DFT results

rhombohedral GaAlO3 (R-3c) by DFT (PBEsol) (remark: without LO-TO splitting) => highest phonon wavenumber at q = 0 (without LO–TO splitting) 711 1/cm
CuAu-ordered AlGaAs2 (P-4m2) by DFT-LDA (remark: without LO-TO splitting) => highest phonon wavenumber at q = 0 (without LO–TO splitting) 376 1/cm
trigonal GeSi5 (P3m1) by PET-MAD-S 1.6 (machine-learned potential) (remark: without LO-TO splitting) => highest phonon wavenumber at q = 0 (without LO–TO splitting) 502 1/cm
orthorhombic SnSiO4 (Cmmm) by PET-OMat-S+D3(BJ) (machine-learned potential) (remark: without LO-TO splitting) => highest phonon wavenumber at q = 0 (without LO–TO splitting) 816 1/cm
Li6PBi (P-6m2), +0.75% biaxial strain in the (0001) plane by DFT (PBEsol) (remark: without LO-TO splitting) => highest phonon wavenumber at q = 0 (without LO–TO splitting) 492 1/cm
WMoS4, 2D slab, both in-plane lattice constants changed by +2% by DFT (PBE) (remark: without LO-TO splitting) => highest phonon wavenumber at q = 0 (without LO–TO splitting) 437 1/cm
orthorhombic titanium monosilicide (TiSi) (Cmmm), +1% isotropic strain within the (001) plane by DFT (PBE) (remark: without LO-TO splitting) => highest phonon wavenumber at q = 0 (without LO–TO splitting) 350 1/cm
2H delafossite copper indium oxide by PET-OMAD-S (machine-learned potential) (remark: without LO-TO splitting) => highest phonon wavenumber at q = 0 (without LO–TO splitting) 706 1/cm [measured: CuInO2 (3-layer polytype, R-3m): highest zone-centre phonon = 678 cm⁻¹ (powder, Raman)]